{"compound": "ScCo2Sn", "space_group": "Fm-3m", "system": "+3% biaxial strain parallel to (001)", "method": "LDA", "calculated E_gap [eV]": 0.0}
{"compound": "ordered Zr0.5Ti0.5Se2", "space_group": "P2/m", "system": "+1.5% biaxial strain parallel to (100)", "measured": "unstrained Zr0.5Ti0.5Se2 (P2/m): volume 23.13 Å³/atom (diffraction)", "method": "r2SCAN+D3(BJ)", "atomic volume [Å³/atom]": 24}
{"compound": "In2Al5Sb4As3", "space_group": "R3m", "system": "under 3 GPa pressure", "method": "PET-OMAD-S+D3(BJ) (machine-learned potential)", "atomic volume [Å³/atom]": 26}
{"compound": "InGa3Al4N8", "space_group": "R3m", "method": "PBEsol", "atomic volume [Å³/atom]": 11}
{"compound": "ordered CaSe0.8Te0.2", "space_group": "I4/m", "method": "WC", "atomic volume [Å³/atom]": 27}
{"compound": "Mg4Te7O", "space_group": "R3", "method": "SCAN", "remark": "doubtful: it includes the strain energy of another functional's geometry", "mixing enthalpy with respect to Pa-3 MgO2 and Pa-3 MgTe2 [meV atom⁻¹]": 54.76}
{"compound": "Hf2ZrSSe5", "space_group": "Cm", "system": "+1% biaxial strain parallel to (001)", "method": "rVV10", "energy relative to the unstrained structure [meV atom⁻¹]": 2.038, "average in-plane stress (tensile positive) [GPa]": 1.265}
{"compound": "K2HgSnTe4", "space_group": "I-42m", "method": "HSE06@PBE", "calculated E_gap [eV]": 1.0}
{"compound": "Fr2NbSeI5", "space_group": "I4mm", "method": "HSE06", "volumetric mass density [g/cm3]": 5.067, "nearest-neighbor distance averaged over all atoms [Å]": 3.016, "a-axis length [Å]": 8.279, "lattice parameter c [Å]": 11.98, "mean distance between the I site and its first-shell neighbors [Å]": 2.853}
{"compound": "Rb2CaCl4", "space_group": "I4/mmm", "method": "HSE06", "calculated direct band gap [eV]": 6.312}
{"compound": "ordered Nb0.25Ta0.75", "space_group": "P4/mmm", "method": "LDA", "elastic stiffness constant C13 [GPa]": 166.5, "elastic stiffness constant C33 [GPa]": 296.7, "elastic stiffness constant C44 [GPa]": 58.97, "Voigt-Reuss-Hill Poisson ratio ν_VRH": 0.368, "speed of sound (longitudinal, polycrystalline) [km/s]": 4.352, "polycrystalline transverse sound velocity [km/s]": 1.990}
{"compound": "PbS2", "space_group": "Pnnm", "method": "r2SCAN", "a-axis length [Å]": 5.421, "b lattice parameter [Å]": 7.047, "lattice parameter c [Å]": 4.421, "volumetric mass density [g/cm3]": 5.335, "nearest-neighbor distance averaged over all atoms [Å]": 2.376}
{"compound": "Sr2MgZr3N6", "space_group": "C2/m", "method": "r2SCAN", "formation energy [eV per atom]": -1.5}
{"compound": "PdPt3", "space_group": "I4/mmm", "system": "using the PdCu3 cell parameters", "method": "r2SCAN", "remark": "without LO-TO splitting", "highest phonon wavenumber at q = 0 (without LO–TO splitting) [cm⁻¹]": 319}
{"compound": "Na2KPO4", "space_group": "I-42m", "method": "PBEsol", "remark": "doubtful", "harmonic mean of the directional hole effective masses [m0]": 4.288}
{"compound": "Y2ZnSb", "space_group": "Amm2", "method": "PBEsol", "lowest zone-center optical phonon frequency (negative if imaginary) [cm⁻¹]": 78.50, "electron-phonon coupling constant λ": 0.284, "mean free path le of conduction electrons at 300 K [nm]": 4.907}
{"compound": "Al5As3Sb2", "space_group": "Imm2", "system": "+2% biaxial strain in the (001) plane", "method": "PBEsol", "atomic volume [Å³/atom]": 26}
{"compound": "Co2AgAl2", "space_group": "Cm", "method": "PBEsol+SOC", "density of states within about 0.4 eV of the Fermi energy [states/eV per atom]": 0.853, "max. atomic spin moment ms [μB]": 1.100, "largest single-atom μ_orb (magnitude) [μB]": 0.091}
{"compound": "HfScCu", "space_group": "P4/nmm", "method": "PBEsol", "lowest zone-center optical phonon frequency (negative if imaginary) [cm⁻¹]": 79.50, "ρab (phonon-limited, 300 K) [μΩ-cm]": 46.03, "phonon-induced electrical resistivity in the c direction at 300 K [μΩ-cm]": 103.3, "electron-phonon coupling constant λ": 0.670, "mean free path le of conduction electrons at 300 K [nm]": 2.188}
{"compound": "Ag2HgSbTe4", "space_group": "I-42m", "method": "LDA", "remark": "doubtful: it includes the strain energy of another functional's geometry", "formation energy [eV per atom]": 0.0}
{"compound": "CoPt5", "space_group": "P-62m", "method": "PBEsol", "lowest zone-center optical phonon frequency (negative if imaginary) [cm⁻¹]": 75.62}
{"compound": "Li2LaInO4", "space_group": "I-42m", "method": "HSE06", "calculated E_gap [eV]": 4.7}
{"compound": "NiB4", "space_group": "R-3m", "system": "-1% biaxial strain parallel to (0001)", "method": "PBEsol", "remark": "without LO-TO splitting", "highest phonon wavenumber at q = 0 (without LO–TO splitting) [cm⁻¹]": 959}
{"compound": "BaAs2Sb", "space_group": "C2/m", "method": "PBEsol", "lowest zone-center optical phonon frequency (negative if imaginary) [cm⁻¹]": 28.81}
{"compound": "Mo3Rh2Co", "space_group": "P-6m2", "method": "PBEsol", "lowest zone-center optical phonon frequency (negative if imaginary) [cm⁻¹]": 74.54}
{"compound": "Sr2Zn3CdO6", "space_group": "C2", "method": "HISS+SOC", "Debye temperature derived from elastic moduli [K]": 402.6}
{"compound": "CaBa2Br6", "space_group": "R-3m", "method": "r2SCAN+rVV10", "remark": "without LO-TO splitting", "highest phonon wavenumber at q = 0 (without LO–TO splitting) [cm⁻¹]": 176}
{"compound": "ScIn3AlN5", "space_group": "R3m", "system": "+1% [1-100] uniaxial strain", "method": "HSE06", "mean lateral strain ε_lat [%]": -0.304}
{"compound": "LaFe2Al", "space_group": "R-3m", "method": "r2SCAN", "density of states within about 0.2 eV of the Fermi energy [states/eV per atom]": 0.650, "Fermi-surface average of vF [10⁵ m/s]": 3.355, "spin polarisation of the electronic states near the Fermi level [%]": -16.62, "max. atomic spin moment ms [μB]": 2.471}
{"compound": "Ga3AlN3As", "space_group": "P3m1", "method": "r2SCAN", "remark": "without LO-TO splitting", "highest phonon wavenumber at q = 0 (without LO–TO splitting) [cm⁻¹]": 649}
{"compound": "RhIn2", "space_group": "I4/mcm", "method": "HSE06", "lowest zone-center optical phonon frequency (negative if imaginary) [cm⁻¹]": 37.26}
{"compound": "NaGeSb", "space_group": "R3m", "method": "HSE06", "calculated direct band gap [eV]": 0.728}